Computed values

[hybrid DFT (HSE06)] CdIn2PbTe4 in No. 5: theoretical minimum vertical gap between the valence and conduction bands = 1.42 eV
[r2SCAN+rVV10] F5Pd2Rb in No. 74: formation energy from the elements = -1.88 eV atom⁻¹
[r2SCAN+U] iron tetrafluoride in No. 113: cell volume per atom = 12.4 Å³ per atom
[hybrid DFT (HSE06)] CaY2ThO6 in P-3m1: theoretical bandgap = 5.87 eV
[DFT (r2SCAN)] AlHSe in No. 11: theoretical bandgap = 2.83 eV
[DFT (PBE)] praseodymium oxytelluride in No. 139 (remark: 4f moments left out): net magnetization = 0.00 Bohr magnetons per atom
[r2SCAN+U fit to orders, Monte Carlo] 4H-strontium manganite in No. 194: T_N (fit to magnetic configurations) = 150 K; vs observed: Néel temperature = 278 K
[DFT (r2SCAN)] Li7Cu2Si in Imma: formation energy from the elements = -0.06 eV atom⁻¹
[DFT (r2SCAN)] Be2NbScSi2 in No. 187, NM calculation: cell volume per atom = 13.8 Å³ per atom
[hybrid DFT (HSE06)] cesium tungstate in No. 160: formation energy from the elements = -2.15 eV atom⁻¹
[a test of r2SCAN+U's magnetic order (no splitting calculated)] F15Fe3Mn2 in No. 15: HSE06-calculated average altermagnetic (AM) splitting of opposite-spin bands = 0.000 eV
[DFT (r2SCAN)] C3Co2Sc3Zn in No. 66: formation energy from the elements = -0.32 eV atom⁻¹